Simulation summary

Q: What does DFT-PBEsol give for ordered Si₁.₅Ge₀.₅C₃ in Cm, no. 8 (under biaxial strain of -1.5% in the (100) plane)?
A: The volume per atom is 9.8 Å³ per atom.

Task: estimate the MS-B86bl result for Cu₂Al₇ in P3̄1m, no. 162.
Answer: volume per atom 15.2 Å³ per atom

Task: estimate the PET-OMAD-S (machine-learned potential) result for ordered Sc₀.₈In₀.₂N in I4/m, no. 87.
Answer: volume per atom 11.4 Å³ per atom

Experimentally, unstrained RuAl (Pm-3m) has a volume of 13.39 Å³/atom (diffraction).
Task: estimate the DFT-r2SCAN result for B2 RuAl in Pm3̄m, no. 221 (under biaxial strain of +0.75% in the (110) plane).
Answer: volume per atom 13.4 Å³ per atom

Task: estimate the PET-OMAD-S+D3(BJ) (machine-learned potential) result for ordered YInSe₂.₅S₀.₅ in Cm, no. 8.
Answer: volume per atom 26.3 Å³ per atom

Task: estimate the PET-OMAD-S (machine-learned potential) result for CaPdH4 in Immm (remark: doubtful: it relaxed to a cell whose proportions differ from the given one's by over 8%).
Answer: volume per atom 10.3 Å³ per atom

Task: estimate the PET-OMAD-S (machine-learned potential) result for Mg₂SnPbS₂Se₂ in Cm, no. 8 (+2% [001] uniaxial strain).
Answer: volume per atom 22.6 Å³ per atom

Task: estimate the DFT (LDA) result for KSnH in Ama2, no. 40.
Answer: volume per atom 24.9 Å³ per atom

Task: estimate the DFT (LDA) result for ordered AgAlSe₀.₅S₁.₅ in C2, no. 5.
Answer: volume per atom 20.9 Å³ per atom

Task: estimate the DFT-HSE06 result for ordered Zn₀.₅Hg₀.₅InF₅ in P1̄, no. 2.
Answer: volume per atom 15.3 Å³ per atom

Q: What does HISS give for WTaTiC3 in P-6?
A: The volume per atom is 10.7 Å³ per atom.

Task: estimate the PBEsol+D3(BJ)-ATM result for InSn in P4/mmm, no. 123.
Answer: volume per atom 25.0 Å³ per atom

Q: What does DFT-PBEsol give for Cs₂WO₂S₂ in C2/c, no. 15 (under biaxial strain of -0.75% in the (001) plane)?
A: The volume per atom is 28.1 Å³ per atom.

Q: What does DFT-r2SCAN give for CaMgO₂ in P3₁21, no. 152?
A: The volume per atom is 13.8 Å³ per atom.

Q: What does GFN1-xTB (tight binding) give for B₄P₃Sb in Amm2, no. 38 (+1.5% [100] uniaxial strain)?
A: The volume per atom is 13.2 Å³ per atom.

Q: What does DFT-HSE06 give for VIr₂Rh in P4/mmm, no. 123?
A: The volume per atom is 13.5 Å³ per atom.

As measured, ScAuSn (F-43m) has a volume of 22.04 Å³/atom (diffraction).
Task: estimate the optPBE-vdW result for ScAuSn in P6₃mc, no. 186.
Answer: volume per atom 22.1 Å³ per atom

Q: What does DFT-r2SCAN give for YCuAu₂ in I4/mmm, no. 139?
A: The volume per atom is 19.0 Å³ per atom.

Task: estimate the PET-MAD-S 1.6 (machine-learned potential) result for ordered Sr₀.₅Ca₀.₅Cl₂ in P4/nmm, no. 129 (2/2 SL).
Answer: volume per atom 26.7 Å³ per atom

When BiSe (Fm-3m) is measured, the volume is 26.87 Å³/atom (diffraction).
Task: estimate the DFT-HSE06 result for BiSe in Fm3̄m, no. 225.
Answer: volume per atom 28.3 Å³ per atom

Task: estimate the PET-OMat-S (machine-learned potential) result for In₄Sn in C2/m, no. 12 (under biaxial strain of -0.75% in the (001) plane).
Answer: volume per atom 27.5 Å³ per atom

Q: What does PBEsol+U give for TlK4CuO2S in P4/mmm?
A: The volume per atom is 26.2 Å³ per atom.

Task: estimate the DFT (LDA) result for CsCuTe in P-6m2.
Answer: volume per atom 30.8 Å³ per atom

Q: What does PET-OMAD-S (machine-learned potential) give for HfSnO₄ in Pmn2₁, no. 31?
A: The volume per atom is 10.2 Å³ per atom.